DFT results

tetragonal BaFe<sub>2</sub>As<sub>2</sub> (I4/mmm, no. 139) | PBE (remark: doubtful) | a 3.964 angstrom | unit-cell edge length c 12.58 angstrom | theoretical density 6.701 g/cm^3 | average nearest-neighbor distance 2.538 angstrom | shortest As nearest-neighbour distance 2.320 angstrom | first-shell As bond distance (max.) 2.320 angstrom [lab value: a = 3.962, c = 13.017 Å (ThCr2Si2 type, 298 K)]
Mn<sub>2</sub>PCl (Cm, no. 8) | PBEsol | a 5.105 angstrom | cell parameter along the b axis 2.957 angstrom | unit-cell edge length c 7.626 angstrom | theoretical density 5.087 g/cm^3 | average nearest-neighbor distance 2.238 angstrom | ∠(a, c) of the conventional cell 90.94 degrees
LiAgNb<sub>2</sub>O<sub>6</sub> (R3, no. 146) | PBE | a 5.351 angstrom | unit-cell edge length c 15.43 angstrom | theoretical density 5.166 g/cm^3 | average nearest-neighbor distance 1.975 angstrom
MnRuGa3 (P-4c2) | PBE | a 5.777 angstrom | unit-cell edge length c 9.672 angstrom
CrCl<sub>2</sub> (Pnn2, no. 34) | PBEsol | a 5.900 angstrom | cell parameter along the b axis 6.421 angstrom | unit-cell edge length c 3.367 angstrom | theoretical density 3.200 g/cm^3 | average nearest-neighbor distance 2.339 angstrom [lab value: CrCl2 (orthorhombic, Pnnm): density = 2.878 g/cm³]
α-quartz SiO<sub>2</sub> | PBEsol | a 4.958 angstrom | unit-cell edge length c 5.452 angstrom | theoretical density 2.579 g/cm^3 | average nearest-neighbor distance 1.621 angstrom | d<sub>min</sub>(Si–any atom) 1.621 angstrom [lab value: a = 4.9, c = 5.397 Å (α-quartz, single crystal), density = 2.65 g/cm³ (α-quartz (low quartz))]
Cu5NiSn2 (Pm), +0.8% uniaxial strain along [001] | PBEsol | a 4.663 angstrom | cell parameter along the b axis 4.277 angstrom | unit-cell edge length c 5.446 angstrom | theoretical density 9.385 g/cm^3 | average nearest-neighbor distance 2.579 angstrom | shortest Cu nearest-neighbour distance 2.546 angstrom
Sr<sub>2</sub>ZrHfS<sub>6</sub> (P-3m1, no. 164), at a pressure of 4.5 GPa | PBEsol | a 6.468 angstrom | unit-cell edge length c 5.946 angstrom | theoretical density 4.914 g/cm^3 | average nearest-neighbor distance 2.637 angstrom | average of the 6 shortest interatomic distances from the Hf site 2.484 angstrom
AgMnF4 (Pbcn) | PBE+U | a 5.058 angstrom | cell parameter along the b axis 5.833 angstrom | unit-cell edge length c 11.89 angstrom
Mo3ReS8 (P-6m2), at 1.5 GPa | PBE+D3(BJ) | a 3.131 angstrom | unit-cell edge length c 23.62 angstrom | theoretical density 6.049 g/cm^3 | average nearest-neighbor distance 2.394 angstrom
EuSrAl2O5 (P4/mmm) | PBE+U | a 3.781 angstrom | unit-cell edge length c 7.708 angstrom
GaB<sub>3</sub>As<sub>2</sub>Sb<sub>2</sub> (P3m1, no. 156), at a pressure of 12 GPa | PBEsol | a 3.540 angstrom | unit-cell edge length c 11.94 angstrom | theoretical density 6.349 g/cm^3 | average nearest-neighbor distance 2.110 angstrom | shortest Ga nearest-neighbour distance 2.302 angstrom | first-shell Ga bond distance (max.) 2.513 angstrom
Cu<sub>2</sub>NiSn (Amm2, no. 38), -1.2% axial strain in the [010] direction | PBEsol | a 4.265 angstrom | cell parameter along the b axis 5.368 angstrom | unit-cell edge length c 9.259 angstrom | theoretical density 9.541 g/cm^3 | average nearest-neighbor distance 2.563 angstrom | shortest Cu nearest-neighbour distance 2.503 angstrom
TaNbC<sub>2</sub> (P-6, no. 174) | PBEsol | a 5.246 angstrom | unit-cell edge length c 6.007 angstrom | theoretical density 10.37 g/cm^3 | average nearest-neighbor distance 2.155 angstrom | shortest C nearest-neighbour distance 2.139 angstrom | first-shell C bond distance (max.) 2.197 angstrom
Ir<sub>2</sub>PtCuAl<sub>4</sub> (Pm, no. 6), -1% axial strain in the [100] direction | PBE | a 5.325 angstrom | cell parameter along the b axis 2.896 angstrom | unit-cell edge length c 7.789 angstrom | theoretical density 10.86 g/cm^3 | average nearest-neighbor distance 2.585 angstrom | shortest Cu nearest-neighbour distance 2.652 angstrom
Zr<sub>2</sub>AlN MAX phase, biaxially strained by +2% in the (0001) plane | PBE | a 3.318 angstrom | unit-cell edge length c 14.22 angstrom | theoretical density 5.473 g/cm^3 | average nearest-neighbor distance 2.466 angstrom | shortest N nearest-neighbour distance 2.290 angstrom | first-shell N bond distance (max.) 2.290 angstrom
NaLiTaNbO<sub>6</sub> (R3, no. 146), biaxially strained by -0.75% in the (0001) plane | PBEsol | a 5.303 angstrom | unit-cell edge length c 13.83 angstrom | theoretical density 5.912 g/cm^3 | average nearest-neighbor distance 1.970 angstrom | shortest Li nearest-neighbour distance 2.191 angstrom | first-shell Li bond distance (max.) 2.197 angstrom
Mo<sub>4</sub>S<sub>3</sub>Te<sub>5</sub> (Cm, no. 8), -2.25% axial strain in the [100] direction | r²SCAN+rVV10 | a 27.33 angstrom | cell parameter along the b axis 3.401 angstrom | unit-cell edge length c 5.880 angstrom | theoretical density 6.938 g/cm^3 | average nearest-neighbor distance 2.589 angstrom | shortest Mo nearest-neighbour distance 2.422 angstrom
delafossite CuInO<sub>2</sub> (R-3m, no. 166) | r2SCAN | a 3.307 angstrom | unit-cell edge length c 17.32 angstrom | theoretical density 6.388 g/cm^3 | average nearest-neighbor distance 1.917 angstrom [lab value: a = 3.29, c = 17.39 Å (3-layer polytype, powder)]
Zn<sub>7</sub>SSe<sub>6</sub> (Imm2, no. 44), +1.2% axial strain in the [100] direction | PBEsol | a 4.007 angstrom | cell parameter along the b axis 27.73 angstrom | unit-cell edge length c 5.552 angstrom | theoretical density 5.188 g/cm^3 | average nearest-neighbor distance 2.409 angstrom | shortest S nearest-neighbour distance 2.332 angstrom
Ga<sub>2</sub>InAl<sub>2</sub>N<sub>5</sub> (R3m, no. 160), biaxially strained by -1% in the (0001) plane | LDA | a 2.945 angstrom | unit-cell edge length c 36.82 angstrom | theoretical density 6.814 g/cm^3 | average nearest-neighbor distance 2.069 angstrom | shortest In nearest-neighbour distance 2.235 angstrom | first-shell In bond distance (max.) 2.242 angstrom
PtFe (R-3m, no. 166), biaxially strained by -1% in the (0001) plane | PBEsol (remark: not the ground state) | a 2.657 angstrom | unit-cell edge length c 25.86 angstrom | theoretical density 15.81 g/cm^3 | average nearest-neighbor distance 2.552 angstrom | shortest Pt nearest-neighbour distance 2.602 angstrom | first-shell Pt bond distance (max.) 2.883 angstrom [lab value: unstrained PtFe (P4/mmm): density = 15.5 g/cm³ (equiatomic permanent-magnet alloy)]
Mn6CdO8 (Fm-3m) | PBE+U | a 9.677 angstrom
Te (Pm-3m, no. 221), at a pressure of 4.5 GPa | PBEsol | a 3.083 angstrom | theoretical density 7.227 g/cm^3 | average nearest-neighbor distance 3.083 angstrom | shortest Te nearest-neighbour distance 3.083 angstrom | first-shell Te bond distance (max.) 3.084 angstrom | ΔV/V -6.312 % [lab value: Te (metallic, P3121) at ambient pressure: density = 6.25 g/cm³ (293 K)]
Si<sub>2</sub>GeSn (R3m, no. 160), +0.5% axial strain in the [0001] direction | PBE | a 4.110 angstrom | unit-cell edge length c 20.45 angstrom | theoretical density 4.121 g/cm^3 | average nearest-neighbor distance 2.479 angstrom | shortest Ge nearest-neighbour distance 2.423 angstrom | first-shell Ge bond distance (max.) 2.595 angstrom
MgAg<sub>2</sub>In (Fm-3m, no. 225) | PBEsol | a 6.637 angstrom | theoretical density 8.061 g/cm^3 | average nearest-neighbor distance 2.874 angstrom
hexagonal Ge2Bi2Te5 (P-3m1) | r²SCAN+rVV10 | a 4.305 angstrom | unit-cell edge length c 17.48 angstrom | theoretical density 7.108 g/cm^3 | average nearest-neighbor distance 3.013 angstrom | shortest Ge nearest-neighbour distance 2.984 angstrom | first-shell Ge bond distance (max.) 3.003 angstrom [lab value: a = 4.286, c = 17.35 Å (trigonal), density = 7.28 g/cm³ (trigonal, 87 K, from X-ray cell)]
ZnSnCSe (I212121), +1.5% uniaxial strain along [010] | PBE | a 5.193 angstrom | cell parameter along the b axis 5.406 angstrom | unit-cell edge length c 11.38 angstrom | theoretical density 5.718 g/cm^3 | average nearest-neighbor distance 2.237 angstrom | shortest C nearest-neighbour distance 2.063 angstrom
Sr3Ru2O7 (I4/mmm), -0.75% uniaxial strain along [110] | PBE | a 3.963 angstrom | unit-cell edge length c 20.51 angstrom | theoretical density 5.951 g/cm^3 | average nearest-neighbor distance 2.136 angstrom | shortest Sr nearest-neighbour distance 2.462 angstrom | first-shell Sr bond distance (max.) 2.827 angstrom [lab value: unstrained Sr3Ru2O7 (I4/mmm): a = 3.887, c = 20.732 Å (295 K, powder X-ray diffraction)]
GaAl<sub>3</sub>N<sub>4</sub> (P3m1, no. 156) | PBEsol | a 3.130 angstrom | unit-cell edge length c 10.08 angstrom | theoretical density 4.013 g/cm^3 | average nearest-neighbor distance 1.902 angstrom | shortest N nearest-neighbour distance 1.897 angstrom | first-shell N bond distance (max.) 1.964 angstrom
W<sub>2</sub>MoGeSi<sub>5</sub> (Cm, no. 8), +1.5% axial strain in the [001] direction | PBE | a 8.578 angstrom | cell parameter along the b axis 3.232 angstrom | unit-cell edge length c 9.889 angstrom | theoretical density 8.879 g/cm^3 | average nearest-neighbor distance 2.614 angstrom | shortest Ge nearest-neighbour distance 2.614 angstrom
CuSnO<sub>2</sub> (P4mm, no. 99) | rev-vdW-DF2 | a 3.849 angstrom | unit-cell edge length c 4.191 angstrom | theoretical density 5.729 g/cm^3 | average nearest-neighbor distance 2.032 angstrom